According to GGA-PBE, an ultrathin sheet of Hf$_2$TiS$_4$Se$_2$ has an E$_{form}$ of -1.4 eV per atom. At the MACE-MPA-0 (machine-learned potential) level, CuNi$_2$Co (Cmmm, orthorhombic) shows an E$_{form}$ of 0.1 eV per atom. According to GGA-PBE, TaHf$_5$N$_6$ (Amm2, orthorhombic) has an E$_{form}$ of -1.6 eV per atom. At the GGA-PBE level, magnesium aluminate (Pnma, orthorhombic) shows an E$_{form}$ of -2.8 eV per atom. In the lab, MgAl2O4 (spinel, Fd-3m) shows a formation enthalpy of -2307.8 kJ/mol. At the vdW-DF-cx level, Mo$_3$SnSe$_2$Te$_6$ (Imm2, orthorhombic) (remark: doubtful: it includes the strain energy of another functional's geometry) shows an E$_{form}$ of -0.2 eV per atom. According to rVV10, Re$_2$SSe$_3$ (P3m1, trigonal) (remark: doubtful: it includes the strain energy of another functional's geometry) has an E$_{form}$ of -0.1 eV per atom. At the r²SCAN+rVV10 level, In$_3$P$_2$Sb (Imm2, orthorhombic) (remark: doubtful: it includes the strain energy of another functional's geometry) shows an E$_{form}$ of -0.3 eV per atom. At the r²SCAN level, AlGaCu$_2$O$_4$ (C2/m, monoclinic) shows an E$_{form}$ of -1.9 eV per atom. At the PET-MAD-S 1.6 (machine-learned potential) level, AgY (Cmcm, orthorhombic) shows an E$_{form}$ of -0.3 eV per atom. As measured, AgY (Pm-3m) has a formation enthalpy of -53.6 kJ/mol. According to PBE+D3(BJ), Sn$_4$S$_5$Se$_3$ (Cm, monoclinic) has an E$_{form}$ of -0.5 eV per atom. According to r²SCAN, Zr$_2$HfO$_6$ (P$\bar{3}$m1, trigonal) has an E$_{form}$ of -3.8 eV per atom. According to GGA-PBEsol, Cd3SeTe2 (P-6m2) has an E$_{form}$ of -0.3 eV per atom. According to PET-OMat-S (machine-learned potential), VNb$_4$N$_5$ (I4/mmm, tetragonal) has an E$_{form}$ of -0.9 eV per atom. According to PW91, In$_4$Y$_3$N$_7$ (C2/m, monoclinic) (remark: doubtful: it includes the strain energy of another functional's geometry) has an E$_{form}$ of -0.6 eV per atom. At the PET-OMat-S (machine-learned potential) level, InAgB$_2$C$_2$ (P$\bar{3}$m1, trigonal) shows an E$_{form}$ of 0.4 eV per atom. At the revTPSS level, Heusler InAg$_2$Sc shows an E$_{form}$ of -0.3 eV per atom.